{"formula": "ordered Hf0.75Zr0.25S2", "sg": "#164", "case": "neutral V_S defect (site 3 of 4), 36-atom cell, chemical potentials of the pure elements", "xc": "PBE", "remark": "doubtful: it includes the strain energy of another functional's geometry", "formation energy E_f [eV]": 3.77}
{"formula": "zircon-type LuPO4(110) surface", "case": "film thickness 4.8 Å", "xc": "PBE", "remark": "doubtful: it includes the strain energy of another functional's geometry", "surface energy σ [J m⁻²]": 0.84}
{"formula": "PbK2SiTe4(010) surface", "sg": "#12", "case": "film thickness 10.5 Å", "xc": "PBE", "surface energy σ [J m⁻²]": -0.01}
{"formula": "AlFe2B2 MAB phase", "xc": "SCAN", "average DOS within approximately ±0.2 eV of the Fermi level [states/eV per atom]": 0.178, "spin polarization near the Fermi level [%]": 33.29, "largest local magnetic moment (spin contribution) [μ_B]": 1.546, "observed": "ordered moment 1.22 μB (for Fe, 5 K, SQUID saturation magnetization per Fe atom)"}
{"formula": "Ti3NbO8", "sg": "#65", "xc": "PW91+U", "remark": "doubtful", "average DOS within approximately ±0.4 eV of the Fermi level [states/eV per atom]": 0.334}
{"formula": "β-HgS", "sg": "F-43m", "case": "(110) surface, 10.4 Å film", "xc": "r2SCAN", "electron affinity (EA) [eV]": 4.99}
{"formula": "ZrGeSi(010) surface", "sg": "#43", "case": "film thickness 11.4 Å", "xc": "PBE", "average DOS within approximately ±0.2 eV of the Fermi level [states/eV per atom]": 0.527}
{"formula": "Rh3Th", "sg": "#221", "case": "neutral Th_Rh defect, cell size N_atoms = 32", "xc": "LDA+SOC", "average DOS within approximately ±0.4 eV of the Fermi level [states/eV per atom]": 0.847}
{"formula": "NbLaPb2S6", "sg": "#25", "xc": "PBE", "remark": "doubtful: it includes the strain energy of another functional's geometry", "ΔEf [eV atom⁻¹]": -0.87}
{"formula": "Ti5C2N3", "sg": "#12", "case": "neutral V_Ti defect (site 1 of 3), cell size N_atoms = 30", "xc": "PBEsol", "average nearest-neighbor outward relaxation at the defect site [Å]": 0.074, "maximum displacement of a host atom from its unrelaxed position [Å]": 0.087}
{"formula": "In6PAs5", "sg": "Cm", "case": "neutral In vacancy (site 5 of 6), 36-atom cell", "xc": "r2SCAN", "average nearest-neighbor outward relaxation at the defect site [Å]": -0.292, "maximum displacement of a host atom from its unrelaxed position [Å]": 0.324}
{"formula": "NbLaN2Cl2", "sg": "#160", "case": "free-standing 2D crystal, number of layers: 2", "xc": "LDA", "remark": "doubtful", "electron affinity (EA) [eV]": 5.90}
{"formula": "hexagonal Gd2O3(0001) surface", "sg": "#164", "case": "film thickness 5.8 Å", "xc": "r²SCAN+rVV10", "largest local magnetic moment (spin contribution) [μ_B]": 6.752}
{"formula": "tetragonal YOCl(100) surface", "sg": "#129", "case": "film thickness 5.9 Å", "xc": "PBE0@PBE", "computed min. direct gap [eV]": 5.680}
{"formula": "GaAl2P3", "sg": "#156", "case": "neutral Al_i defect, 24-atom cell, chemical potentials of the pure elements", "xc": "MACE-MPA-0 (machine-learned potential)", "formation energy E_f [eV]": 2.56}
{"formula": "TaNbC2", "sg": "P-3m1", "case": "(10-10) surface, 13.5 Å film", "xc": "PBEsol", "E_vac − EF [eV]": 4.66}
{"formula": "ordered AlSe0.5S0.5", "sg": "#160", "xc": "optB88-vdW", "computed bandgap [eV]": 1.34}
{"formula": "W2VSi6(010) surface", "sg": "#12", "case": "film thickness 9.0 Å", "xc": "PBE", "average DOS within approximately ±0.2 eV of the Fermi level [states/eV per atom]": 0.649}
{"formula": "Tl3AsO4", "sg": "#173", "case": "Si_As defect, substituted fraction x = 1/4", "xc": "PBE", "remark": "doubtful", "total spin magnetic moment of the cell [μ_B]": 0.334, "largest local magnetic moment (spin contribution) [μ_B]": 0.044}
{"formula": "Ga4TeSe3", "sg": "Cm", "xc": "GLLB-SC", "electron band mass [mₑ]": 0.16}
{"formula": "Zr2CS MAX phase", "case": "Hf_Zr defect, substituted fraction x = 1/16", "xc": "r²SCAN+rVV10", "remark": "doubtful: it includes the strain energy of another functional's geometry", "ΔE_sub [eV]": 0.09}
{"formula": "GaAlInYO6", "sg": "#146", "xc": "MACE-MPA-0 (machine-learned potential)", "ΔEf [eV atom⁻¹]": -2.59}
{"formula": "CuCo2S4", "sg": "#227", "xc": "LDA", "remark": "doubtful: it includes the strain energy of another functional's geometry", "formation energy referenced to the Fd-3m phases of Co3S4 and Cu3S4 [meV per atom]": -116.4}
{"formula": "ordered Ga0.5Al0.5Sb0.5As0.5(11-20) surface", "sg": "#160", "case": "film thickness 4.2 Å", "xc": "HSEsol", "ionization energy [eV]": 5.69}
{"formula": "MgZn3O4", "sg": "Amm2", "case": "(010) surface, 11.9 Å film", "xc": "PBE+D3", "remark": "doubtful: it includes the strain energy of another functional's geometry", "surface energy σ [J m⁻²]": 2.84}
{"formula": "1T-HfS2", "sg": "#164", "case": "Sc_Hf defect, +3% (0001) epitaxial strain, dopant fraction 1/9", "xc": "HSE06", "computed largest Eg near the Fermi energy [eV]": 1.382, "computed HOMO-LUMO energy gap ΔEHL [eV]": 0.000, "largest local magnetic moment (spin contribution) [μ_B]": 0.051, "observed": "undoped HfS2 (1T octahedral layered, P-3m1): band gap 1.96 eV"}
{"formula": "AlTi(100) surface", "sg": "#129", "case": "film thickness 5.6 Å", "xc": "PBEsol", "surface energy σ [J m⁻²]": 1.66}
{"formula": "MoTaSe2Te2", "sg": "#156", "case": "Br_Te defect (next to 3 Ta), substituted fraction x = 1/8", "xc": "PET-OMAD-S (machine-learned potential)", "remark": "doubtful: it includes the strain energy of another functional's geometry", "ΔE_sub [eV]": -0.94}
{"formula": "WMoSe4", "sg": "P-6m2", "case": "neutral Se-on-W antisite, 24-atom cell, from the pure elements", "xc": "PBE+D3(BJ)", "formation energy E_f [eV]": 4.79}
{"formula": "MgSiP2(010) surface", "sg": "#33", "case": "film thickness 12.1 Å", "xc": "PBE", "electron affinity (EA) [eV]": 3.93}
{"formula": "ZnS", "sg": "#136", "xc": "Stillinger-Weber (force field)", "V/N [Å3/atom]": 22.1, "observed": "ZnS (10-layer polytype, P63mc): volume 19.76 Å³/atom (diffraction)"}
{"formula": "SnPS3", "sg": "#148", "case": "free-standing 2D crystal, number of layers: 2", "xc": "r²SCAN+rVV10", "mean nearest-neighbour (NN) spacing [Å]": 2.201, "vertical distance between the top and bottom atoms [Å]": 9.766, "average spacing between neighboring layers [Å]": 6.436}